First-principles data

Compound; Space group; Case; Theory; Remark; Result; experiment
Ti3Co5B2; P4/mbm; (100) surface; r2SCAN; -; surface energy 2.83 J/m2; -
Ca2SnO4; #61; -; r2SCAN; -; energy of formation -2.69 eV/atom; -
B1 KF; -; -; r2SCAN+rVV10; -; net moment 0.00 μB/atom; -
Fe3Al2; #166; -; r2SCAN; -; net moment 1.26 μB/atom; -
CaAg2Bi2; P4/nmm; (001) surface; RPBE; -; adsorption energy of N by RPBE 1.71 eV; -
Ta4Mo3Ir; #229; -; PBEsol; -; volume 16.1 Å³/atom; -
Sr2MgGe2O7; P-421m; -; HSE06; -; "calculated least direct gap 5.58 eV; calculated band gap with spin-orbit coupling 5.48 eV"; -
CsCl-type LaIn; -; -; r2SCAN+rVV10; -; bulk modulus 54 GPa; -
AgInSeS; #24; (011) face; r2SCAN+rVV10; -; surface energy 0.50 J/m2; -
ZnGeAsP; I212121; -; QSGW with the vertex; -; "band gap by QSGW with the vertex 1.69 eV; least direct gap by QSGW with the vertex 1.69 eV"; -
CuGeAsTe; R3m; (01-12) surface; RPBE; -; surface energy 0.23 J/m2; -
MgIn3; #221; (111) face; r2SCAN; -; adsorption energy of whole H2O in r2SCAN -0.62 eV; -
Cu2MgSnTe4; #121; -; an optimally tuned hybrid (PBE-based, with a spin-orbit correction); -; calculated excess of the least direct gap over the band gap, by the optimally tuned hybrid 0.00 eV; -
palmierite-type Sr3V2O8; -; -; HSE06; -; calculated least direct gap 5.48 eV; band gap = 3.45 eV (powder, 295 K, UV-visible diffuse reflectance)
Fe5CoGa2; Pbam; -; r2SCAN; -; bulk modulus 163 GPa; -
Hf2Zr3N4; P-3m1; (10-13) surface; RPBE; on (10−13), next to Zr; "barrier to splitting adsorbed CO in RPBE 0.42 eV; energy of CO's fragments side by side in RPBE -6.12 eV"; -